Re2CoGa [Fm-3m] (on the lattice of Fe2CoGa) was studied in GGA-PBE, where its total magnetic moment per atom equals 0.22 Bohr magnetons per atom.
ordered Ta0.5Nb0.5As0.5P0.5 [Cm] (+2.4% uniaxial strain along [010]) was studied in r²SCAN, where its strain energy per atom equals 6.004 meV per atom and its uniaxial tensile stress (negative in compression) equals 5.063 GPa.
Within GGA-PBEsol, LiFeS2O8 [C2/m] (at 4 GPa) is found to have a total magnetic moment per atom of 0.42 Bohr magnetons per atom.
cristobalite-type BPO4 [I-4] was studied in PBEsol+D3(BJ), where its atomic volume equals 10.4 Å³ per atom. In the lab, it shows a volume of 10.38 Å³/atom (diffraction).
Within PET-OMat-S (machine-learned potential), NaAsSeTe [P3m1] (remark: without LO-TO splitting) is found to have a top zone-centre optical mode of 240 cm⁻¹.
TiSSe [P-3m1] (-2% uniaxial strain along [1-100]) was studied in PBE+D3(BJ), where its cell length a equals 3.365 Å, its lattice constant c equals 11.45 Å, its ρ_calc equals 4.646 g/cc, its mean nearest-neighbour distance equals 2.460 Å, its shortest Ti–neighbor distance in the first coordination shell equals 2.405 Å and its maximum first-shell Ti–neighbour separation r_max equals 2.529 Å.
Within GGA-PBE, cubic PbZrO3 (remark: doubtful) is found to have a hole conductivity effective mass (directional harmonic mean) of 1.594 m_0.
2H delafossite AlCuO2 (at 3 GPa) was studied in GGA-PBE, where its atomic volume equals 10.1 Å³ per atom. In experiments on AlCuO2 (P63/mmc) at ambient pressure, the volume is 9.99 Å³/atom (diffraction).
HfGeO4 [R-3m] was studied in WC (remark: doubtful: it includes the strain energy of another functional's geometry), where its formation energy per atom equals -2.26 eV atom⁻¹.
Within GGA-PBE, Ga [I-43d] (+3% uniaxial strain along [110]) is found to have an atomic volume of 19.1 Å³ per atom. Experiment gives unstrained Ga (Cmcm) a volume of 18.63 Å³/atom (220 K, diffraction).
Mg5ZnO6 [Cmmm] (at 5 GPa) was studied in r²SCAN+rVV10, where its calculated direct band gap equals 4.975 eV.
Within LDA, cubic CaTiO3 (at 3 GPa) is found to have a calculated bandgap energy of 1.84 eV. When CaTiO3 (orthorhombic perovskite, Pnma) at ambient pressure is measured, the band gap is 3.5 eV.
ordered Cd0.2Mg0.8Se [I-4m2] was studied in PET-OMAD-S (machine-learned potential), where its formation energy per atom equals -1.08 eV atom⁻¹.
LiNbO2 [P63/mmc] was studied in GGA-PBE, where its hole conductivity effective mass (directional harmonic mean) equals 0.624 m_0.
Within EAM (force field), Fe2CoPd [P-6m2] is found to have a lowest optical phonon frequency at Γ (imaginary shown as negative) of 66.95 cm⁻¹.
Within r²SCAN, rock-salt SnSe is found to have an arithmetic mean of the Voigt and Reuss shear moduli of 32.29 GPa, a Young's modulus (Voigt–Reuss–Hill average) of 80.78 GPa, an elastic stiffness constant C11 of 137.5 GPa, an elastic stiffness constant C12 of 12.27 GPa, an elastic stiffness constant C44 of 20.03 GPa and a Poisson's ratio (Hill) of 0.251. As measured, SnSe (Pnma) has a Poisson's ratio of 0.37 (ultrasonic pulse echo). As measured, SnSe (α, Pnma) has a shear modulus of 16 GPa and a Young's modulus of 39 GPa.